{"compound": "Sc4Sr2BaO9", "space_group": "R-3m", "method": "r²SCAN", "hole effective mass (harmonic mean over directions) [m0]": 1.298, "maximum zone-centre vibrational frequency of the computational cell [1/cm]": 753.3}
{"compound": "LiZrNO", "space_group": "Pmmn", "method": "r2SCAN+D3(BJ)", "remark": "doubtful", "hole effective mass (harmonic mean over directions) [m0]": 0.455}
{"compound": "GaZn2CuTe4", "space_group": "I-42m", "system": "+0.8% biaxial strain in the (100) plane", "method": "r²SCAN", "remark": "without LO-TO splitting", "highest optical phonon frequency at Γ [1/cm]": 199}
{"compound": "ZnAg2Sc", "space_group": "Fm-3m", "method": "HSE06", "mean atomic volume [Å^3/atom]": 17.8}
{"compound": "VCa5O6", "space_group": "C2/m", "system": "+2% uniaxial strain along [010], other dimensions held", "method": "HSE06", "remark": "not the ground state", "computed E_gap [eV]": 2.82}
{"compound": "Tl4LiF5", "space_group": "I4/m", "method": "GGA-PBEsol", "lowest zone-center optical phonon frequency (negative if imaginary) [1/cm]": 39.68, "orientationally averaged electronic relative permittivity ε_r,∞": 4.673, "directionally averaged long-wavelength refractive index": 2.162}
{"compound": "Sb2SnSe5", "space_group": "P1", "method": "r2SCAN+D3(BJ)", "mean atomic volume [Å^3/atom]": 33.4}
{"compound": "Sn2Zn2As3Sb", "space_group": "C2", "system": "-2.4% biaxial strain in the (001) plane", "method": "SG4", "strain energy E_s [meV/atom]": 9.514, "direction-averaged in-plane stress σ_ip (positive for tension) [GPa]": -2.396}
{"compound": "tetragonal silicon disulfide", "space_group": "I-42d", "method": "LDA", "mean atomic volume [Å^3/atom]": 20.5, "experimental value": "volume 21.34 Å³/atom (diffraction)"}
{"compound": "Bi3Sr6IBr2", "space_group": "C2/m", "system": "+4.5% biaxial strain in the (001) plane", "method": "optB88-vdW", "strain energy E_s [meV/atom]": 20.58, "direction-averaged in-plane stress σ_ip (positive for tension) [GPa]": 1.739}
{"compound": "barium azide (BaN6)", "space_group": "Fddd", "method": "LDA", "remark": "doubtful: it relaxed to a cell whose proportions differ from the given one's by over 8%; without LO-TO splitting", "highest optical phonon frequency at Γ [1/cm]": 2169}
{"compound": "dinickel silicide (Ni2Si)", "space_group": "P-62m", "method": "r²SCAN", "remark": "without LO-TO splitting", "highest optical phonon frequency at Γ [1/cm]": 407}
{"compound": "TlPtHfLi", "space_group": "F-43m", "method": "WC", "formation energy per atom [eV atom⁻¹]": -0.56}
{"compound": "PtNi2", "space_group": "Cmcm", "method": "HSE03", "mean atomic volume [Å^3/atom]": 12.9}
{"compound": "Cu3In2ScO6", "space_group": "C2/m", "method": "GGA-PBEsol", "remark": "doubtful: differences from other cells or methods may come from unequal k-meshes, smearings or other settings", "orientation-averaged phonon thermal conductivity at 300 K [W/(m K)]": 14.43, "κ_l,avg (300 K, no isotope scattering) [W/(m K)]": 14.59}
{"compound": "Al3InAs2Sb2", "space_group": "R3m", "method": "r2SCAN+rVV10", "electron band mass [m0]": 0.09}
{"compound": "Cu3AsSe4", "space_group": "P-43m", "method": "PET-OMat-S (machine-learned potential)", "remark": "without LO-TO splitting", "highest optical phonon frequency at Γ [1/cm]": 202}
{"compound": "VTaTi2C4", "space_group": "P2/m", "method": "GGA-PBEsol", "computed E_gap [eV]": 0.00}
{"compound": "La2Se2Po", "space_group": "C2/m", "method": "LDA", "computed E_gap [eV]": 1.32}
{"compound": "Mo5Ta2", "space_group": "I4/mmm", "method": "PET-MAD-S 1.6 (machine-learned potential)", "second-order elastic constant C44 [GPa]": 89.88, "Poisson's ratio (Hill)": 0.270, "longitudinal sound velocity v_l (polycrystalline) [km s⁻¹]": 4.930, "polycrystalline transverse sound velocity [km s⁻¹]": 2.769, "θ_D from the mean sound velocity [K]": 361.3}
{"compound": "MgZn2AsClI2", "space_group": "Pm", "method": "GLLB-SC", "remark": "doubtful", "hole effective mass (harmonic mean over directions) [m0]": 0.400}
{"compound": "ZnMgO2", "space_group": "P4/mmm", "system": "3 + 3 superlattice", "method": "PET-OMat-S (machine-learned potential)", "mean atomic volume [Å^3/atom]": 9.9}
{"compound": "Sc2AlN3", "space_group": "P-3m1", "method": "PET-OMAD-S (machine-learned potential)", "mean atomic volume [Å^3/atom]": 10.2}
{"compound": "AgMo3", "space_group": "P2/m", "method": "WC", "remark": "without LO-TO splitting", "highest optical phonon frequency at Γ [1/cm]": 239}